First-principles data

Ta2TiVSe8 (tantalum titanium vanadium selenide) (space group C2/m) / DFT (PBE) / density of states within about 0.4 eV of the Fermi level 0.530 states/eV per atom / spin polarisation near the Fermi level 32.84 % / largest spin moment on one atom 1.515 μB
Ti (space group Fm-3m), (111) surface, 4.7 Å film / MEAM (force field) / surface energy 2.0 J/m2; vs measured: Ti (P63/mmc): mean surface energy 1.7 J/m²
Ti3AgS3 (space group P63/mmc), (0001) surface, 4.5 Å film / DFT (PBEsol) / density of states within about 0.2 eV of the Fermi level 0.816 states/eV per atom
(100)-oriented Te5Se surface (space group P2), thickness t = 17.4 Å / DFT (PBE) / theoretical band gap 0.4 eV
rutile-type nickel(II) fluoride, neutral vacant Ni site, 24-atom supercell, F-rich conditions / vdW-DF-cx (remark: doubtful: it includes the strain energy of another functional's geometry) / formation energy -2.7 eV
Ga2In2As3P (space group Pm) / DFT (PBE) / mean distance from P to its 4 nearest neighbours 2.497 Å / mean distance from As to its 4 nearest neighbours 2.583 Å
(11-20)-oriented GaInPAs surface (space group R3m), thickness t = 4.1 Å / PW91 / surface energy 0.4 J/m2
Hf2TaNbC4 (hafnium tantalum niobium carbide) (space group P4/mmm), (110) face, thickness t = 9.1 Å / DFT (PBE) (remark: doubtful) / density of states within about 0.2 eV of the Fermi level 0.183 states/eV per atom
AlB3P4 (space group P-43m) / hybrid DFT (HSE06) / theoretical band gap 1.6 eV
(11-20)-oriented LuRbOS surface (space group R3m), thickness t = 3.7 Å / MACE-MPA-0 (machine-learned potential) / surface energy 0.3 J/m2
Ge3N4 (space group P31c), neutral N vacancy (site 2 of 4), 28-atom cell / DFT (PBE) (remark: doubtful: the moment doesn't fit the electron count, so bands are partly filled on this k-mesh) / theoretical widest gap near the Fermi level 1.327 eV / theoretical gap between filled and empty levels 0.000 eV
ZrHfS3Te (space group Cm) / rVV10 / volume 26 Å³/atom
In2GaAl3N6 (indium gallium aluminum nitride) (space group P31m), (10-10) face, thickness t = 9.9 Å / DFT (PBE) / ionization energy 5.2 eV
zincblende cadmium selenide (space group F-43m) / PET-OMAD-S (machine-learned potential) / volume 28 Å³/atom; vs measured: CdSe (P63mc): volume 28.05 Å³/atom (diffraction)
WGeSi (space group P4/mmm) / MACE-MPA-0 (machine-learned potential) / elastic constant C44 135.7 GPa
IrPt3Si4 (space group Pm), neutral Si vacancy (site 4 of 4), 32-atom cell / DFT (r2SCAN) / mean outward shift of the defect site's first shell of neighbours -0.013 Å / largest shift of a host atom 0.172 Å